Calculated properties

Calculations on MgHf5Ir6(001) surface in Immm (film 6.5 angstroms in thickness) with DFT-HSE06 (remark: doubtful) yield an E_vac − EF of 4.5 eV. With MS-PBEl, we obtain for zircon LuVO4(100) surface (film 10.5 angstroms in thickness) a calculated band-gap energy of 3.1 eV. As measured, bulk LuVO4 (I41/amd) has a band gap of 3.87 eV (luminescence excitation spectra).